Computed values

| formula | space group | system | functional | remark | result | observed |
|---|---|---|---|---|---|---|
| tetragonal LaVO4 | - | - | PBEsol+U | - | volume per atom 15.0 Å3/atom | LaVO4 (P21/c): volume = 13.90 Å³/atom (293 K, diffraction) |
| Y3AuZn2 | P-3m1 | (11-20)-oriented surface, 12.5 Å thick | HSE06 hybrid DFT | - | calculated energy gap 0.00 eV | - |
| Ti6AuGa5 | Immm | (001)-oriented surface, 17.7 Å thick | HISS | - | electronic DOS in a window of about ±0.2 eV centered on the Fermi energy 0.525 states/eV per atom | - |
| L12 TiRh3 | - | - | optPBE-vdW | - | electronic DOS in a window of about ±0.4 eV centered on the Fermi energy 0.935 states/eV per atom | - |
| MgY3Sc3Se8 | R-3m | neutral scandium-on-selenium antisite (5-fold site), 30-atom supercell, elemental reference states | r2SCAN+SOC | doubtful: it includes the strain energy of another functional's geometry | formation energy 4.15 eV | - |
| Ca4PbTe5 | I4/mmm | - | r2SCAN meta-GGA | - | volume per atom 33.1 Å3/atom | - |
| Mg3SSe2 | Immm | (100)-oriented surface, 9.5 Å thick | PET-OMat-S (machine-learned potential) | - | surface energy γ 0.78 J m⁻² | - |
| Zr2IrP | P-1 | - | r2SCAN+SOC | - | electronic DOS in a window of about ±0.4 eV centered on the Fermi energy 0.615 states/eV per atom | - |
| Na2LiPSe4 | I-4 | (100) surface, 3.6 Å film | HSE06 hybrid DFT | - | mean nearest-neighbour (NN) spacing 2.436 Å; height difference between the highest and lowest nuclei in the film 2.821 Å; shortest interatomic distance 2.198 Å | - |
| Cr3NbTi2N6 | P3m1 | neutral nitrogen interstitial, supercell of 48 atoms | optPBE-vdW | - | electronic DOS in a window of about ±0.4 eV centered on the Fermi energy 0.444 states/eV per atom; degree of spin polarisation around EF 16.47 %; total spin magnetic moment of the cell 29.06 μB; highest spin moment of any atom 2.465 μB | - |
| Sr6Rh2Ag | P-31m | (10-11)-oriented surface, 9.5 Å thick | GGA-PBEsol | - | surface energy γ 0.48 J m⁻² | - |
| MoNiB2 | Pnma | neutral nickel vacancy defect, supercell of 32 atoms | r2SCAN meta-GGA | - | electronic DOS in a window of about ±0.4 eV centered on the Fermi energy 0.284 states/eV per atom | - |
| Ca2Ni3GaSi4 | P-4m2 | - | HSE06 hybrid DFT | - | electronic DOS in a window of about ±0.4 eV centered on the Fermi energy 0.294 states/eV per atom | - |
| Rb2CuCl2Br2 | Cmce | (100)-oriented surface, 8.1 Å thick | GGA-PBEsol | - | IP 4.78 eV | - |
| RbTi5Se8 | C2/m | neutral selenium vacancy defect (site 1 of 4), 28-atom supercell, elemental reference states | GGA-PBEsol | doubtful: it relaxed to a cell whose proportions differ from the given one's by over 8% | formation energy 3.56 eV | - |
| Ta3V3Rh2 | R32 | neutral rhodium vacancy defect, 32-atom supercell, elemental reference states | N12 | doubtful: it includes the strain energy of another functional's geometry | formation energy 4.85 eV | - |
| ZrNbTe4 | P-3m1 | V substituting for Nb, 1 in 4 | BEEF-vdW | - | electronic DOS in a window of about ±0.4 eV centered on the Fermi energy 0.518 states/eV per atom; degree of spin polarisation around EF 10.26 %; total spin magnetic moment of the cell 2.671 μB; highest spin moment of any atom 1.906 μB | - |
| Cr5NiS8 | P-1 | - | PBEsol+DMFT | not the ground state | calculated energy gap 0.00 eV | - |
| Cs2LiPO4 | Cmc2_1 | platinum dopant on a lithium site, substitution level 1/4 | AM05 | - | total spin magnetic moment of the cell 1 μB; highest spin moment of any atom 0.619 μB | - |
| PtAl4Si | P4/mmm | neutral platinum vacancy defect, 24-atom supercell, elemental reference states | r2SCAN+rVV10 | doubtful: it includes the strain energy of another functional's geometry | formation energy 5.20 eV | - |
| PdZnF4 | I-4 | - | GGA-PBEsol | - | unit cell dimension a 6.509 Å; c-axis length 4.382 Å | - |
| MnFe14Ge | Cmmm | neutral iron vacancy defect (site 6 of 6), supercell of 32 atoms | SOGGA | - | electronic DOS in a window of about ±0.4 eV centered on the Fermi energy 1.058 states/eV per atom; degree of spin polarisation around EF 0.98 %; total spin magnetic moment of the cell 67.18 μB; highest spin moment of any atom 2.773 μB | - |
| hexagonal CrSi2 | - | silver dopant on a silicon site, substitution level 1/18 | AM05 | doubtful: it includes the strain energy of another functional's geometry | substitution energy E_sub 2.88 eV | - |
| NaTlO2 | I4_1/amd | - | DFT-LDA | doubtful: it includes the strain energy of another functional's geometry | E_f -1.36 eV atom⁻¹ | - |